When BN (hexagonal (layered), P63/mmc) is measured, the smallest direct gap is 6.42 eV (film, 300 K, photocurrent excitation spectroscopy). When hexagonal BN (+3% biaxial strain in the (0001) plane) is calculated with DFT-LDA, the calculated smallest direct gap is 3.202 eV.
When ZrGe2Si3N8 [C2] is calculated with rSCAN, the volume is 11.0 Å³ per atom.
We ran DFT (PBE) on a sheet of InTe (+0.5% biaxial strain in its plane) and found that its mean electron mass is 0.14 electron masses.
In the lab, SiO2 (amorphous) shows an electron mass of 0.5 m_e (film, tunnelling effective mass, thermally grown thin oxide, Fowler-Nordheim tunnelling). When beta-quartz SiO2 (-1.6% biaxial strain in the (0001) plane) is calculated with DFT (r2SCAN), the mean electron mass is 0.53 electron masses.
When ZrPtS2Se2 [C2/m] is calculated with DFT-LDA, the calculated band gap is 0.00 eV.
When AlB2-type NbB2 [No. 191] is calculated with TPSS, the density of states within about 0.2 eV of the Fermi level is 0.340 states/eV per atom and the mean Fermi velocity is 8.293 10⁵ m/s.
When cubic Hf2CaBaO6 [No. 225] is calculated with DFT (r2SCAN), the calculated smallest direct gap is 4.006 eV.
In the lab, MoWS2Se2 (alloy, P63/mmc) shows an optical gap of 1.74 eV (nanostructure, UV-Vis absorbance). When monoclinic MoWS2Se2 [No. 6] (-1.5% biaxial strain in the (001) plane) is calculated with GLLB-SC, the calculated band gap is 1.24 eV.